Simulation summary

G₀W₀@HSE06 predicts that YRhW3O12 (R-3) (start: HSE06) has a lowest direct HSE06+G0W0 bandgap of 5.00 eV and an Eg^dir − Eg (HSE06+G0W0) of 0.02 eV.
r²SCAN predicts that the (21-30) surface of V4CP2 (P-62m) has a surface energy γ of 2.34 J m⁻².
r²SCAN+rVV10 gives YBiIn2O6 (P21/m) a V/N of 13.2 Å3/atom.
r²SCAN+rVV10 predicts that Y2S3 (yttrium sesquisulfide) (P-4m2) has a magnetization M of 0.00 μB/atom.
r²SCAN gives Mo3B2N6 (Cmcm) (nonmagnetic calculation) a heat of formation of -0.58 eV/atom.
r²SCAN gives Ti6GaC (R-3) a ρ of 4.93 g/cc, a decomposition energy ΔEd (compound minus competing phases) of 94 meV per atom, an E_coh of 5.20 eV/atom and a Fermi-level density of states of 0.65 per eV per atom.
r²SCAN gives Mn4Co8Ge3P (Pm-3m) a shear modulus of elasticity of 89 GPa and an elastic modulus of 230 GPa.
Experimentally, FeSe2 (Pnnm) has a formation enthalpy of -108.7 kJ/mol (298 K). the RPA on formation and cohesion (on r²SCAN's orbitals) gives FeSe2 (I-42d) an E_coh (RPA) of 3.00 eV/atom and a formation energy E_f at the RPA level of -0.01 eV/atom.
Measurements on Mg3SbN (Pm-3m) find a smallest direct gap of 1.3 eV (film, 295 K, optical absorption onset). HSE gives Mg3SbN (P-3m1) a theoretical energy gap of 1.20 eV.
PBEsol+DMFT at 600 K with a fixed double counting, paramagnetic gives VCo4 (I4/m) (double counting: fixed, bands: pbesol, kelvin: 600) a paramagnetic DMFT band gap of 0.0 eV, a correlation-induced mass enhancement calculated with DMFT of 1.72, a Sommerfeld parameter γ per f.u. in dynamical mean-field theory (DMFT) of 39.1 mJ/(mol K²), a largest long-lived local moment of the paramagnet along a single axis from dynamical mean-field theory of 0.44 μ_B and a largest DMFT instantaneous local moment m_inst along the spin quantisation axis of 1.88 μ_B.
Experimentally, RuSe2 (Pa-3) has a cohesive energy of 4.59 eV per atom (heats of formation). Experimentally, RuSe2 (pyrite, Pa-3) has a density of 8.25 g/cm³. r²SCAN+rVV10 predicts that RuSe2 (ruthenium diselenide) (Pnnm) has a ρ of 7.87 g/cc and an E_coh of 4.56 eV/atom.
r²SCAN+rVV10 gives La2TiWS6 (P1) a ρ of 5.58 g/cc, a decomposition energy ΔEd (compound minus competing phases) of 54 meV per atom, an E_coh of 5.86 eV/atom and a Fermi-level density of states of 0.08 per eV per atom.
r²SCAN predicts that Ti2TcO6 (P-31m) has a theoretical energy gap of 1.37 eV.
r²SCAN+rVV10 gives MgNb2RuSe6 (P2/m) a ρ of 6.56 g/cc, a decomposition energy ΔEd (compound minus competing phases) of 90 meV per atom, an E_coh of 4.74 eV/atom and a Fermi-level density of states of 0.20 per eV per atom.
r²SCAN+rVV10 gives Sc2Te2S (C2/c) a ρ of 4.71 g/cc, a decomposition energy ΔEd (compound minus competing phases) of 18 meV per atom and an E_coh of 4.98 eV/atom.
r²SCAN+rVV10 predicts that Hf2SnO5 (Pca21) has a V/N of 12.9 Å3/atom.
r²SCAN+rVV10 gives Rh2Pd3Bi4 (Pmm2) a theoretical energy gap of 0.00 eV.
r²SCAN+U, by a search for non-collinear orders gives Co3FeF12 (P-1) a net magnetisation with non-collinear spins allowed of 0.25 μB per formula unit.
r²SCAN gives ZrMoN2 (Pnma) a shear modulus of elasticity of 160.6 GPa and an elastic modulus of 407 GPa.
HSE gives BiZn2Mn2GaTe4 (Imm2) a theoretical energy gap of 1.55 eV.
r²SCAN predicts that CaPtW3O12 (R-3) has a magnetization M of 0.00 μB/atom.
HSE gives Cs14(Te3)(PO4)4 (P1) a theoretical energy gap of 1.64 eV.
HSE predicts that Sr4PbTe5 (I4/m) has a theoretical energy gap of 2.40 eV.
r²SCAN predicts that Pd8Pb (I4/mmm) has a heat of formation of -0.14 eV/atom.